First-principles data

monoclinic Al3Sc5N8 (P2/m, no. 10), Pm order with 46% unlike pairs by DFT-PBE → volume 10.4 Å³/atom
α-quartz SiO2 (P3_121, no. 152) by r2SCAN+D4 → volume 12.4 Å³/atom; vs measured: volume = 12.58 Å³/atom (diffraction)
Sr2HfZrO6 (P4/m) by MACE-MPA-0+D3(BJ) (machine-learned potential) → lowest optical phonon at the zone centre (negative if imaginary) 36.74 cm⁻¹
monoclinic Zn2CdMgSe4 (Cm, no. 8) by DFT-PBEsol → mean electron mass 0.11 m_e